DFT results

We ran r²SCAN on Nb2GaC MAX phase (space group P6_3/mmc) (uniaxial [11-20] strain of +0.8%) and found that its c-axis lattice parameter is 13.51 angstrom, its mass per unit volume is 7.663 g cm⁻³, its mean nearest-neighbor separation is 2.342 angstrom, its minimum first-shell distance around C is 2.182 angstrom, its longest C–X distance (X = first-shell neighbor) is 2.191 angstrom and its strain averaged over the two transverse directions is -0.219 %. When unstrained Nb2GaC (P63/mmc) is measured, a = 3.13, c = 13.56 Å (powder) and the density is 7.73 g/cm³ (theoretical density from lattice parameters).